Calculated properties

C15 TaV2 (space group Fd-3m) (-3% uniaxial strain along [110]) was studied in PET-OMat-S (machine-learned potential), where its lowest ω_opt(Γ) (< 0 if imaginary) equals 145.1 cm^-1. Sn3Ge2S10 (space group P-3m1) was studied in rVV10, where its lowest ω_opt(Γ) (< 0 if imaginary) equals 16.54 cm^-1. Within HSE, Ba2TaSnO6 (space group P4/mmm) (-0.75% uniaxial strain along [110]) is found to have a lowest ω_opt(Γ) (< 0 if imaginary) of 77.13 cm^-1. SnGe3O4 (space group P1) (+2.25% (001) biaxial strain, out-of-plane dimension fixed) was studied in r2SCAN+rVV10, where its lowest ω_opt(Γ) (< 0 if imaginary) equals 92.73 cm^-1. Within r²SCAN, Y2AlGaW2O12 (space group P-3) is found to have a lowest ω_opt(Γ) (< 0 if imaginary) of 122.8 cm^-1, a relative permittivity εr (electronic contribution, averaged over directions) of 4.424, a directionally averaged long-wavelength refractive index of 2.103 and an optical birefringence (extraordinary minus ordinary) of -0.062. Ag2Te2Se (space group C2/m) (+2.4% shear strain between [100] and [010]) was studied in GGA-PBEsol, where its lowest ω_opt(Γ) (< 0 if imaginary) equals 45.36 cm^-1. CaY2Au3 (space group P4/mmm) was studied in GGA-PBEsol, where its lowest ω_opt(Γ) (< 0 if imaginary) equals 44.44 cm^-1, its ab-plane electron-phonon resistivity at 300 K equals 18.40 μΩ-cm, its e-ph resistivity at 300 K (I ∥ c) equals 26.62 μΩ-cm, its EPC constant λ equals 0.425 and its electron MFP at 300 K equals 6.358 nm. Within GGA-PBEsol, RbKS (space group P4/nmm) is found to have a lowest ω_opt(Γ) (< 0 if imaginary) of 43.90 cm^-1, a relative permittivity εr (electronic contribution, averaged over directions) of 3.518, a directionally averaged long-wavelength refractive index of 1.876 and an optical birefringence (extraordinary minus ordinary) of 0.038. Ca4Au (space group Pm-3m) was studied in HSE, where its lowest ω_opt(Γ) (< 0 if imaginary) equals 43.11 cm^-1. Within HSE, BaAg2 (space group P6/mmm) is found to have a lowest ω_opt(Γ) (< 0 if imaginary) of 66.12 cm^-1. LuSc3S4F4 (space group I4mm) was studied in r²SCAN, where its lowest ω_opt(Γ) (< 0 if imaginary) equals 97.82 cm^-1. Within SevenNet-0 (machine-learned potential), NaCaCO3F (space group P-6m2) is found to have a lowest ω_opt(Γ) (< 0 if imaginary) of -72.89 cm^-1. Within rVV10, In2CdF4 (space group I4/mmm) (ε_biax = +2.4% in the (001) plane) is found to have a lowest ω_opt(Γ) (< 0 if imaginary) of 51.17 cm^-1. CsTlIn2Cl4 (space group P2/m) was studied in PET-OMat-S (machine-learned potential), where its lowest ω_opt(Γ) (< 0 if imaginary) equals -56.96 cm^-1. Fe3Cu (space group P6_3/mmc) was studied in SevenNet-l3i5 (machine-learned potential), where its lowest ω_opt(Γ) (< 0 if imaginary) equals 76.52 cm^-1. Within PET-OMAD-S (machine-learned potential), Ti3Cu2 (space group I4/mmm) is found to have a lowest ω_opt(Γ) (< 0 if imaginary) of 148.4 cm^-1. Within r2SCAN+D3(BJ), epsilon-InSe (space group P-6m2) (+2.25% [1-100]/[0001] shear strain) is found to have a lowest ω_opt(Γ) (< 0 if imaginary) of 16.71 cm^-1. Within r²SCAN, ZnIn4As4S (space group R3m) is found to have a lowest ω_opt(Γ) (< 0 if imaginary) of 32.19 cm^-1. Ba2SrPbSe4 (space group P2/m) (+0.75% biaxial strain in the (001) plane) was studied in r²SCAN, where its lowest ω_opt(Γ) (< 0 if imaginary) equals 28.30 cm^-1, its relative permittivity εr (electronic contribution, averaged over directions) equals 5.974 and its directionally averaged long-wavelength refractive index equals 2.444. h-BN (space group P6_3/mmc) was studied in rVV10, where its lowest ω_opt(Γ) (< 0 if imaginary) equals 50.51 cm^-1, its isotropic average of the lattice thermal conductivity tensor at 300 K equals 230.2 W/m·K, its κL (⊥ c, 300 K) equals 341.6 W/m·K, its lattice thermal conductivity in the c direction at 300 K equals 7.532 W/m·K and its mean phonon thermal conductivity κph at 300 K, excluding phonon-isotope scattering equals 281.8 W/m·K. Measurements on it find a thermal conductivity of 0.2 W/(cm K) (hexagonal, ceramic, 293 K, hot-pressed), a thermal conductivity of 390 W/(m K) (polycrystal, in the basal plane, 295 K, steady state) and a thermal conductivity of 3 W/(m K) (hexagonal, along c, approximate value). YAuAg (space group Cmcm) was studied in GGA-PBEsol, where its lowest ω_opt(Γ) (< 0 if imaginary) equals 63.59 cm^-1, its EPC constant λ equals 0.358 and its electron MFP at 300 K equals 8.170 nm. Within r²SCAN, HfIn3N4 (space group Pm-3m) (ε_biax = +0.8% in the (110) plane) is found to have a lowest ω_opt(Γ) (< 0 if imaginary) of 90.22 cm^-1. Within LDA, MgGa2GeN4 (space group Pmm2) is found to have a lowest ω_opt(Γ) (< 0 if imaginary) of 141.3 cm^-1. Within MACE-MPA-0 (machine-learned potential), In2CuGa3O6 (space group C2/m) (ε_biax = -3% in the (001) plane) is found to have a lowest ω_opt(Γ) (< 0 if imaginary) of 61.48 cm^-1. BaCuSn3 (space group I4mm) (+1% (100) biaxial strain, out-of-plane dimension fixed) was studied in GGA-PBEsol, where its lowest ω_opt(Γ) (< 0 if imaginary) equals 64.19 cm^-1. In4NAs2P (space group P3m1) was studied in GGA-PBEsol, where its lowest ω_opt(Γ) (< 0 if imaginary) equals 31.91 cm^-1. Cd2Si2PSbAs2 (space group C2) was studied in PET-MAD-S 1.6 (machine-learned potential), where its lowest ω_opt(Γ) (< 0 if imaginary) equals 48.99 cm^-1. Within SevenNet-l3i5 (machine-learned potential), Ta4ON (space group I-4m2) is found to have a lowest ω_opt(Γ) (< 0 if imaginary) of -51.91 cm^-1. Au2MgSiS4 (space group Pmn2_1) was studied in GGA-PBEsol, where its lowest ω_opt(Γ) (< 0 if imaginary) equals 20.41 cm^-1, its relative permittivity εr (electronic contribution, averaged over directions) equals 7.505 and its directionally averaged long-wavelength refractive index equals 2.740. MnAl (space group P4/mmm) (at p = 5 GPa) was studied in BEEF-vdW, where its lowest ω_opt(Γ) (< 0 if imaginary) equals 345.0 cm^-1. Within GGA-PBEsol, TiMo2Ru3 (space group P4/mmm) (using the TiTa2Ru3 cell parameters) is found to have a lowest ω_opt(Γ) (< 0 if imaginary) of -85.78 cm^-1. Hf2MoPt (space group Fm-3m) was studied in GGA-PBEsol, where its lowest ω_opt(Γ) (< 0 if imaginary) equals 135.5 cm^-1.